DFT results

Compound & Symmetry & System & Method & Remark & Result & experiment \\
\hline
triclinic Br1 Cl2 Cu2 Hg1 I1 & P1 & -0.8% (001) biaxial strain & GFN1-xTB (tight binding) & - & lowest optical phonon at the zone centre (negative if imaginary) 47.11 cm⁻¹ & - \\
Au2AsPO8 & C2 & - & DFT-r2SCAN & - & static dielectric constant 6 & - \\
cubic Ir1 Mg1 Ru1 Ti1 & F$\bar{4}$3m & +1% (111) biaxial strain & DFT-PBEsol & without LO-TO splitting & highest zone-center phonon frequency 353 cm-1 & - \\
cubic Au1 Nb1 Ti2 & Fm$\bar{3}$m & - & DFT-r2SCAN & doubtful: two programs disagree under PBEsol & electron-phonon coupling constant λ 0.172 & - \\
orthorhombic Cd1 P1 Sb1 Sr2 & Cmc2$_1$ & lattice parameters set to Sr$_2$CdAsSb values & PET-OMat-S (machine-learned potential) & - & lowest optical phonon at the zone centre (negative if imaginary) 50.04 cm⁻¹ & - \\
orthorhombic Cu2 Ge1 S3 & Imm2 & -0.75% axial strain in the [010] direction & MACE-MPA-0 (machine-learned potential) & without LO-TO splitting & highest zone-center phonon frequency 357 cm-1 & - \\
tetragonal Fr2 I5 Mo1 O1 & I4mm & -3% axial strain in the [110] direction & DFT-r2SCAN & not the ground state; without LO-TO splitting & highest zone-center phonon frequency 982 cm-1 & - \\
tetragonal Ir1 Pt1 Ti4 & P4/mmm & - & MACE-MPA-0 (machine-learned potential) & - & bulk modulus 199 GPa & - \\
Fe8Co2SnGe & I4/mmm & - & PET-OMat-S (machine-learned potential) & - & volume 12 Å³/atom & - \\
beta-TeO$_3$ & - & - & DFT-r2SCAN & doubtful: two programs disagree under PBEsol & lattice constant a 4.936 Å; lattice constant c 13.06 Å; mean distance to the nearest neighbour 1.914 Å; shortest distance from Te to its first shell of neighbours 1.914 Å; longest distance from Te to its first shell of neighbours 1.914 Å & a = 4.896, c = 13.022 Å (diffraction) \\
ZrGaAl2 & I4/mmm & - & DFT-HSE06 & - & formation energy -0.6 eV/atom & - \\
Cd4SbAsBr2 & I-4 & - & DFT (LDA) & doubtful: it includes the strain energy of another functional's geometry & formation energy -0.3 eV/atom & - \\
tetragonal Ge1 Pd1 Pt1 & P4/nmm & - & PBEsol+DMFT & - & largest lasting moment of a d shell in the paramagnet 0.013 μB; largest instantaneous moment of a d shell 0.707 μB; mass enhancement of the quasiparticles 1.017 & - \\
Ti3VC2Si2 & P3m1 & on the lattice of Ti3VC2Ge2 & r²SCAN+rVV10 & - & density of states within about 0.2 eV of the Fermi level 0.556 states/eV per atom & - \\
orthorhombic Al2 Ru1 & Fddd & +1.5% strain along [010], no Poisson relaxation & DFT-HSE06 & - & computed smallest direct gap 1.712 eV; energy relative to the unstrained cell 3.203 meV/atom; uniaxial stress, positive in tension 4.918 GPa & - \\
tetragonal Ag1 Pd1 Zr1 & P4/nmm & - & vdW-DF & doubtful: it includes the strain energy of another functional's geometry & formation energy -0.4 eV/atom & - \\
monoclinic Br4 Cl2 In1 Rb1 Sn1 & C2 & -1.6% (001) biaxial strain & DFT-HSE06 & - & computed smallest direct gap 3.346 eV & - \\
tetragonal Al1 O6 Sr2 Ta1 & P4/mmm & - & DFT-HSE06 & - & formation energy -3.2 eV/atom & - \\
tetragonal C4 Sc4 Ti1 & I4/m & - & HISS & - & computed band gap 0.0 eV & - \\
tetragonal As1 Ga1 & P4$_2$/mnm & - & DFT-HSE06 & - & computed band gap 1.4 eV & As1 Ga1 (F-43m): band gap = 1.42 eV (300 K, bulk) \\
chalcopyrite CdGeAs2 & I-42d & - & DFT-PBEsol & - & formation energy -0.1 eV/atom & formation enthalpy = -64.8 kJ/mol \\
CsCl-type LaZn & - & - & BLYP & - & density of states within about 0.2 eV of the Fermi level 1.115 states/eV per atom; mean Fermi velocity 3.800 10⁵ m/s & - \\
rhombohedral Be3 Cd1 Se1 Te3 & R3m & P = 2 GPa & revPBE0 & - & volume 23 Å³/atom & - \\
rhombohedral ordered Ga$_{0.5}$Al$_{0.5}$N & R3m & P = 4 GPa & evGW0@r²SCAN & - & computed band gap 4.7 eV & - \\
rutile SnO2 & P42/mnm & +0.75% biaxial strain in the (100) plane & DFT-r2SCAN & - & volume 12 Å³/atom & unstrained SnO2 (P42/mnm): volume = 11.92 Å³/atom (diffraction) \\
cubic Al1 Ni2 & Fd$\bar{3}$m & lattice parameters set to Ni$_2$In values & PBEsol+SOC & - & density of states within about 0.2 eV of the Fermi level 1.346 states/eV per atom; largest spin moment on one atom 0.000 μB & - \\
tetragonal Br1 Ca2 H2 I1 & P4mm & lattice parameters set to Sr$_2$H$_2$BrI values & r²SCAN+D3(BJ) & - & static dielectric constant 15 & - \\
orthorhombic Al1 Nb1 & Cmcm & - & vdW-DF3-opt2 & - & density of states within about 0.2 eV of the Fermi level 0.352 states/eV per atom; mean Fermi velocity 4.515 10⁵ m/s & - \\
rhombohedral S12 Sc6 Te1 & R$\bar{3}$ & - & DFT-r2SCAN & - & formation energy -1.6 eV/atom & - \\
tetragonal Co1 Fe1 Ta4 & I422 & shear strain of +3% between the [110] and [001] directions & DFT-r2SCAN & - & mean distance to the nearest neighbour 2.557 Å; shortest distance from Ta to its first shell of neighbours 2.559 Å; longest distance from Ta to its first shell of neighbours 3.248 Å & - \\
rhombohedral Ba2 O6 Sb1 Y1 & R$\bar{3}$ & - & PBEsol0 & - & computed band gap 6.4 eV & - \\
tetragonal La1 Mo5 & P4/mmm & - & DFT-PBEsol & - & lowest optical phonon at the zone centre (negative if imaginary) 63.82 cm⁻¹ & - \\